r²SCAN gives the (120) surface of V3Si (P42/n) a work function of 4.3 eV. Experiment gives V3Si (A15 (beta-tungsten structure), Pm-3n) a work function of 4.4 eV ((001) face, previous measurement quoted).
r2SCAN+rVV10 gives Y5InTe4(310) surface (#87) a work function of 3.3 eV.
r2SCAN+rVV10 predicts that yttrium monochloride(0001) surface (#166) has a work function of 4.0 eV.
r²SCAN predicts that IrCdIn(001) surface (#47) has a work function of 4.2 eV.
r2SCAN+rVV10 gives the (11-20) surface of ZnSnBiAs (R3m) a work function of 4.4 eV.
r²SCAN predicts that FeNiAs4(110) surface (#10) has a work function of 4.9 eV.
r²SCAN predicts that Nb5Ge(100) surface (#65) has a work function of 4.5 eV.
r²SCAN predicts that HfZr2(10-11) surface (#191) has a work function of 3.9 eV.
r²SCAN predicts that Zr4InN2(130) surface (#63) has a work function of 3.6 eV.
r²SCAN gives Sr4Ir6O19(100) surface (#197) a work function of 5.1 eV.
r²SCAN gives TiGaGe(151) surface (#63) a work function of 4.1 eV.
r2SCAN+rVV10 predicts that the (10-10) surface of Sc3TaN4 (P63/mmc) has a work function of 3.0 eV.
r²SCAN gives NdCo2B2(103) surface (#139) (no spin) a work function of 3.7 eV.
r²SCAN gives ThPt2Ge2(100) surface (#129) a work function of 4.2 eV.
r²SCAN gives Ta5Au(151) surface (#65) a work function of 4.3 eV.
r²SCAN predicts that VCr(111) surface (#221) has a work function of 3.9 eV.